First-principles data

| crystal | space group | case | theory | remark | result | experiment |
|---|---|---|---|---|---|---|
| intermetallic La3Zn2Ga4 | C2/m | - | SevenNet-0 (machine-learned potential) | - | incompressibility 56 GPa | - |
| Ga2SbAs | P-6m2 | - | GGA-PBEsol | - | density of states within about 0.4 eV of the Fermi energy 0.439 states/eV per atom | - |
| SnGe3 | P-4m2 | - | GGA-PBEsol | - | density of states within about 0.2 eV of the Fermi energy 0.059 states/eV per atom | - |
| B2PAs | R3m | - | WC | - | hole effective mass m_h* harmonically averaged over directions 0.254 mₑ | - |
| 4H-SiC | P63mc | +2.4% shear strain between [1-100] and [0001] | DFT-LDA | doubtful | m_e* 0.35 mₑ | unstrained SiC (4H, P63mc): electron mass = 0.36 m_e (conductivity) |
| Ta3MoN2 (tantalum molybdenum nitride) | P3m1 | under biaxial strain of +1.5% in the (0001) plane | GGA-PBEsol | - | average volume per atom 13.1 Å³ per atom | - |
| Mo2IrO6 (molybdenum iridium oxide) | P-3m1 | external pressure of 10 GPa | r2SCAN+SOC | not the ground state | net magnetic moment μ 0.43 μ_B/atom | - |
| Ag5SbS4 | C2/m | - | PET-MAD-S 1.6 (machine-learned potential) | - | incompressibility 66 GPa | - |
| Ba2NbSnO6 | P4/mmm | - | N12 | - | average volume per atom 14.6 Å³ per atom | - |
| FeC6Si2N6 | P-3m1 | - | r2SCAN+rVV10 | - | calculated min. direct gap 3.382 eV | - |
| NaCl-type gallium nitride | - | - | HSEsol+SOC | - | calculated bandgap energy 1.99 eV | GaN (P63mc): band gap = 3.39 eV (300 K) |
| silicon diselenide | P21/c | -3% uniaxial strain parallel to [010] | HSE | - | average volume per atom 27.0 Å³ per atom | unstrained SiSe2 (Ibam): volume = 28.28 Å³/atom (diffraction) |
| BaSrZrTaO6 | P42/mmc | - | DFT-LDA | - | density of states within about 0.4 eV of the Fermi energy 0.191 states/eV per atom | - |
| intermetallic Nb3Os | P4/mmm | - | AM05+SOC | - | density of states within about 0.2 eV of the Fermi energy 0.498 states/eV per atom | - |
| Ti2TaNbNi2Al10 | I4/mmm | - | r²SCAN | - | density of states within about 0.4 eV of the Fermi energy 0.638 states/eV per atom; spin polarisation of the electronic states near the Fermi level 5.46 %; G_H 82.22 GPa; aggregate Young's modulus Y (VRH) 204.3 GPa; stiffness matrix element C11 305.3 GPa; stiffness matrix element C12 24.27 GPa | - |
| intermetallic MnFeCo3Ni3 | Cmmm | - | HSE | - | density of states within about 0.4 eV of the Fermi energy 0.240 states/eV per atom; spin polarisation of the electronic states near the Fermi level -17.92 %; maximum local spin moment 3.737 μB | - |
| C3Si | Pmma | under biaxial strain of +3% in the (001) plane | r2SCAN-L | - | calculated min. direct gap 0.985 eV | - |
| intermetallic Ca2Ir2Al | Immm | -1.5% uniaxial strain parallel to [001] | r²SCAN | - | cell parameter a 3.979 angstrom; unit-cell parameter b 5.711 angstrom; c 8.934 angstrom; D_calc 8.041 g/cm^3; mean nearest-neighbour distance 2.713 angstrom; smallest first-neighbour distance of iridium 2.522 angstrom | - |
| Mg3Y2CuAu | C2 | Amm2 order | AM05 | - | density of states within about 0.4 eV of the Fermi energy 0.639 states/eV per atom | - |
| Rb2PtF5 | P4/mmm | - | r²SCAN | - | refractive index at 193 nm 1.623; k (193 nm) 0.391 | - |
| RuSb4 | C2221 | - | DFT-LDA | - | lowest zone-center optical phonon frequency (negative if imaginary) 62.56 cm⁻¹ | - |
| Mn3CdO4 (manganese cadmium oxide) | R-3m | - | r²SCAN | - | net magnetic moment μ 0.00 μ_B/atom | - |
| intermetallic ScRuZn5 | P4/mmm | under biaxial strain of +1.2% in the (001) plane | r2SCAN+D3(BJ)-ATM | - | average volume per atom 16.5 Å³ per atom | - |
| YSc2Al2N5 (yttrium scandium aluminum nitride) | R3m | under biaxial strain of -3% in the (0001) plane | r²SCAN | - | calculated bandgap energy 0.46 eV | - |
| intermetallic Zr3Ga5 | Pmmm | - | SevenNet-l3i5 (machine-learned potential) | doubtful: it relaxed to a cell whose proportions differ from the given one's by over 8% | incompressibility 104 GPa | - |
| CsKZn2P2 | P-3m1 | on the lattice of CsKZn2As2 | HSE | - | calculated min. direct gap 1.300 eV | - |
| YNbSe4 (yttrium niobium selenide) | C2/c | - | r²SCAN | - | smallest first-neighbour distance of selenium 2.443 angstrom; maximum distance from Se to its first-shell neighbors 3.021 angstrom | - |
| VMoN2 | Pmm2 | - | GGA-PBEsol | - | average volume per atom 9.1 Å³ per atom | - |
| intermetallic Ni2AgCu5 | Pmm2 | under uniaxial strain of -3% in the [100] direction, other dimensions fixed | HSE | - | calculated bandgap energy 0.00 eV | - |
| intermetallic HfFe2Pd9 | P4/mmm | under biaxial strain of +1% in the (110) plane | mTASK | - | density of states within about 0.4 eV of the Fermi energy 0.470 states/eV per atom; spin polarisation of the electronic states near the Fermi level -19.60 %; maximum local spin moment 3.790 μB | - |
| Sc4InSeS2 | P2/m | - | HSE12s | - | density of states within about 0.2 eV of the Fermi energy 0.409 states/eV per atom | - |
| intermetallic CeNiAlSn3 | Cmcm | - | MACE-MPA-0 (machine-learned potential) | without LO-TO splitting | maximum zone-center phonon frequency (no LO-TO splitting) 281 cm⁻¹ | - |